Calculations on Au3C in R-3m with r2SCAN+rVV10 yield a heat of formation of 0.91 eV per atom. Calculations on dimagnesium carbide (Mg2C) in Fm-3m, cubic (-1.5% biaxial strain in the (001) plane) with DD-r2SCANH yield a calculated minimum direct band gap of 2.820 eV. Calculations on ordered ZnS0.5Se0.25Te0.25 in I-42m, tetragonal with GGA-PBEsol yield a lowest zone-center optical phonon frequency (negative if imaginary) of 72.12 cm-1. Calculations on Cu4Ni2Sn3Sb3 in R32, rhombohedral (+1% biaxial strain in the (11-20) plane) with PBEsol+DMFT yield a maximum PM-phase persistent d-shell moment of 0.057 μ_B, a largest instantaneous d-shell moment m_inst of 0.947 μ_B and a mass enhancement m*/m of 1.076. Calculations on ordered Sn0.5Si0.5PbO4 in Immm, orthorhombic with PET-OMAD-S (machine-learned potential) yield a lowest zone-center optical phonon frequency (negative if imaginary) of 47.59 cm-1. Calculations on Pb2CdS3 in Immm with HSE yield a calculated E_g of 1.17 eV. With r²SCAN, we obtain for Mg4O3F2 in C2/m, monoclinic a heat of formation of -3.18 eV per atom. Experiment gives LiBeSb (P63mc) a volume of 16.78 Å³/atom (diffraction). With GGA-PBEsol, we obtain for LiBeSb in P63mc, hexagonal a volume per atom of 16.6 Å³/atom. Calculations on YAlI4 in C2/m, monoclinic (on the lattice of YGaI4) with DFT-LDA yield a lowest zone-center optical phonon frequency (negative if imaginary) of 35.67 cm-1. Calculations on RbMgInCl6 in P312, trigonal with GGA-PBEsol yield a volume per atom of 29.8 Å³/atom. With GGA-PBEsol, we obtain for HgZn5S3Te3 in P3m1, trigonal a volume per atom of 24.4 Å³/atom. Calculations on Sr2Au in Pnnm, orthorhombic (+2.4% biaxial strain in the (010) plane) with r²SCAN yield a calculated E_g of 0.00 eV.